Co2Mn3O5 (R-3m) by DFT-PBE => cell volume per atom 10.2 Å3/atom
Re3B (Cmcm), -0.8% uniaxial strain along [100] by DFT-PBE => cell volume per atom 12.5 Å3/atom; vs expt.: unstrained Re3B (Cmcm): volume 12.21 Å³/atom (diffraction)
Al3Li (I4/mmm) by DFT-PBE => cell volume per atom 16.4 Å3/atom
PdNiGe2 (Pmn21), -4.5% biaxial strain in the (001) plane by SevenNet-l3i5 (machine-learned potential) => cell volume per atom 14.9 Å3/atom
CoMnB8 (P2/m), +3% biaxial strain in the (001) plane by SevenNet-l3i5 (machine-learned potential) => cell volume per atom 7.7 Å3/atom
InGaAl2Sb4 (Pm), -0.5% uniaxial strain along [001] by PET-OMAD-S (machine-learned potential) => cell volume per atom 30.2 Å3/atom
Hg2Sb2Te5 (P-3m1), +1% biaxial strain in the (0001) plane by PBE+D3(BJ) => cell volume per atom 29.8 Å3/atom
olivine LiFeAsO4 (Pnma) by PBE+U => cell volume per atom 11.7 Å3/atom
FeMnTe2 (P-3m1), -0.5% uniaxial strain along [0001] by CHGNet 0.3.0 (machine-learned potential) => cell volume per atom 19.7 Å3/atom
Mg3Zn3Al4N8 (C2), -1.5% uniaxial strain along [010] by MACE-MPA-0 (machine-learned potential) => cell volume per atom 11.5 Å3/atom
Sn4PbTe5 (I4/mmm) by DFT-PBEsol => cell volume per atom 31.6 Å3/atom
Cd3SeTe2 (P-3m1) by DFT-PBEsol => cell volume per atom 25.2 Å3/atom